DFT results

formula  space group  case  observed  theory  remark  result
BiGaO2S  P4mm  -  -  GGA-PBEsol  -  wavenumber of the lowest-lying optical phonon at the Brillouin zone centre (negative if imaginary) 109.7 cm⁻¹; one-third of the trace of the high-frequency dielectric tensor 7.228; directionally averaged long-wavelength refractive index 2.688; birefringence (ne − no) -0.305
pyrite-type ZnO2  -  -0.5% biaxial strain in the (110) plane  -  DD-r2SCANH  -  calculated smallest direct gap 5.907 eV
WPtAg  P4/nmm  +1.2% biaxial strain in the (001) plane  -  HSEsol  -  electronic DOS in a window of about ±0.2 eV centered on the Fermi energy 0.333 states/eV per atom; E_strain 4.839 meV per atom; mean in-plane normal stress in the tension-positive convention 4.323 GPa
MoNiAl2  Fm-3m  -  -  LDA  -  formation energy per atom -0.2 eV atom⁻¹
CeAgGe  P63mc  -  -  PET-OMat-S (machine-learned potential)  -  wavenumber of the lowest-lying optical phonon at the Brillouin zone centre (negative if imaginary) 59.54 cm⁻¹
TaNb3AsP3  Cm  -  -  HSE03  -  volume 16 Å3/atom
Cu2CdSiSe4  Pmn21  +2% uniaxial strain along [010]  -  M08-SO  -  calculated band gap Eg 3.7 eV
BaMnNiSbAs  C2221  -  -  vdW-DF-cx  doubtful: it includes the strain energy of another functional's geometry  formation energy referenced to the I-4m2 phases of BaMnNiAs2 and BaMnNiSb2 10.02 meV per atom
CoNi4Al5  P4/mmm  -  -  GGA-PBEsol  -  electrical resistivity at 300 K 8 μΩ cm
AgCu2SbS4  I-42m  -  -  SevenNet-l3i5 (machine-learned potential)  -  volume 21 Å3/atom
SrLaAuSTe2  Cmcm  -  -  GGA-PBEsol  -  K0 50 GPa
Ba2Ga4SeS3Te4  Pm  -  -  GGA-PBEsol  doubtful  one-third of the trace of the high-frequency dielectric tensor 7.221; directionally averaged long-wavelength refractive index 2.687
fluorite-type SrF2  -  -  formation enthalpy = -1217 kJ/mol, or -4.205 eV/atom (298 K, experimental value from the JANAF tables)  GGA-PBEsol  -  formation energy per atom -4.0 eV atom⁻¹
CaScCuTe3  P21/m  -  -  PET-OMat-S (machine-learned potential)  -  volume 28 Å3/atom
chalcopyrite GaAlAs2  I-42d  -  -  r²SCAN  -  volume 23 Å3/atom
W2MoGeC4  P3m1  +1% biaxial strain in the (11-20) plane  -  r2SCAN+rVV10  -  volume 13 Å3/atom